Task: estimate the rev-vdW-DF2 result for trigonal Ac2 I2 Si1 in P-3m1, No. 164 (remark: doubtful: the gap is so narrow that the bands may be inverted).
Answer: mean electron effective mass 0.28 m_e

Task: estimate the rVV10 result for orthorhombic C2H2N2S in Pnma, No. 62.
Answer: volume 14 Å³/atom

Task: estimate the DFT-r2SCAN result for orthorhombic Fe3 Ni7 Pd1 Pt1 in Pmmm, No. 47.
Answer: theoretical band gap 0.0 eV

Task: estimate the DFT (LDA) result for trigonal Ge1 O6 Pb1 Se1 in P312, No. 149 (ε_[0001] = +1.5%, uniaxial).
Answer: volume 13 Å³/atom

Q: What does DFT-PBEsol give for orthorhombic Co3 Fe1 Mn4 in Pmmm, No. 47?
A: The formation energy is 0.0 eV/atom.

Q: What does DFT-HSE06 give for orthorhombic Ca1 Cu1 S3 Sc1 in Cmcm, No. 63?
A: The theoretical smallest direct gap is 2.128 eV.

Task: estimate the PBEsol+DMFT result for trigonal C1 V2 in P-3m1, No. 164.
Answer: largest lasting moment of a d shell in the paramagnet 0.095 μB, largest instantaneous moment of a d shell 1.770 μB and mass enhancement of the quasiparticles 1.209

Task: estimate the HSE12s result for monoclinic Cs2 Cu2 Hf1 Se4 in C2, No. 5.
Answer: theoretical band gap 1.0 eV

Task: estimate the DFT-r2SCAN result for Gd2Ni8PbGe in Immm.
Answer: formation energy -0.3 eV/atom

Task: estimate the MACE-MPA-0 (machine-learned potential) result for tetragonal Mg1 Pd4 Zn3 in P4/mmm, No. 123.
Answer: formation energy -0.6 eV/atom

Q: What does mTASK give for rhombohedral Cl1 H1 S1 Zr1 in R3m, No. 160?
A: The theoretical smallest direct gap is 3.192 eV.

Q: What does DFT-PBEsol give for orthorhombic B1 Fe2 Ni1 in Pnma, No. 62?
A: The theoretical band gap is 0.0 eV.

Task: estimate the r2SCAN+SOC result for L10 FeAu.
Answer: net magnetic moment 1.5 μB/atom

Q: What does DFT-PBEsol give for rhombohedral F6 Mo1 Pb1 in R-3m, No. 166?
A: The net magnetic moment is 0.2 μB/atom.

Q: What does PET-MAD-S 1.6 (machine-learned potential) give for monoclinic Ba1 Ga2 Sr1 in C2, No. 5?
A: The transverse speed of sound in a polycrystal is 1.659 km/s and the elastic Debye temperature is 166.1 K.

Q: What does DFT-PBEsol give for rhombohedral In2 Mo1 N6 W1 in R3, No. 146?
A: The static dielectric constant is 40.

Q: What does DFT-HSE06 give for hexagonal Ca1 Ge2 Rh3 in P6/mmm, No. 191 (ε_[0001] = -3%, uniaxial)?
A: The theoretical band gap is 0.0 eV.

Task: estimate the r2SCAN+rVV10 result for trigonal Ge3 S2 Te4 in P3m1, No. 156 (+1% biaxial strain in (0001), no Poisson relaxation).
Answer: mean distance to the nearest neighbour 2.664 Å, shortest distance from Ge to its first shell of neighbours 2.507 Å and longest distance from Ge to its first shell of neighbours 2.783 Å

Task: estimate the TM result for triclinic C26H12Se8 in P-1, No. 2.
Answer: mean electron effective mass 3.20 m_e

Task: estimate the DFT-PBEsol result for monoclinic Be1 Hg1 Se5 Zn3 in C2, No. 5 (C2 atomic arrangement with 50% mixed pairs) (remark: doubtful: it relaxed to a cell whose proportions differ from the given one's by over 8%).
Answer: volume 22 Å³/atom

Task: estimate the vdW-DF3-opt1 result for monoclinic Nb2 Re2 S7 Te1 in Pm, No. 6.
Answer: hole mass (harmonic mean over directions) 1.079 m_e

Q: What does EV93 give for Eu2Pt6Si in C2/m?
A: The net magnetic moment is 1.5 μB/atom.

Q: What does TASK give for BTe in Fmm2 (+1.12% shear strain between [010] and [100]) (remark: doubtful)?
A: The mean electron effective mass is 0.37 m_e.

Task: estimate the r2SCAN+D3(BJ) result for C10H6As4O4 in Fmmm (+1.2% biaxial strain in the (001) plane).
Answer: volume 15 Å³/atom

Task: estimate the HSE12s+SOC result for PtPd2Au in P4/mmm.
Answer: volume 15 Å³/atom

Q: What does rev-vdW-DF2 give for trigonal Al2 In4 N3 Sb3 in P3m1, No. 156 (under 1 GPa)?
A: The density of states within about 0.4 eV of the Fermi level is 0.363 states/eV per atom.

Q: What does optB88-vdW give for C2H6O2S in Cmcm?
A: The hole mass (harmonic mean over directions) is 2.193 m_e.

Task: estimate the DFT-PBEsol result for monoclinic Cr1 Pd2 in P2_1/m, No. 11 (biaxial ε_∥ = -2.4%, (001) plane).
Answer: volume 14 Å³/atom

Experiment gives unstrained Ag2Mo2O7 (P-1) a smallest direct gap of 2.71 eV (diffuse reflectance).
Task: estimate the DFT-HSE06 result for triclinic Ag2Mo2O7 (biaxial ε_∥ = +1%, (100) plane).
Answer: theoretical smallest direct gap 3.488 eV, energy relative to the unstrained cell 0.428 meV/atom and mean in-plane stress, positive in tension 0.449 GPa

Q: What does SevenNet-l3i5 (machine-learned potential) give for Cu3AuMg6 in Amm2 (remark: without LO-TO splitting)?
A: The highest zone-center phonon frequency is 253 cm-1.

Task: estimate the DFT-HSE06 result for orthorhombic Cl3 F1 Mn1 Tl2 in Immm, No. 71 (remark: not the ground state).
Answer: largest spin moment on one atom 4.380 μB

Task: estimate the DFT-PBEsol result for tetragonal Bi1 O4 Y1 in I4_1/amd, No. 141.
Answer: volume 15 Å³/atom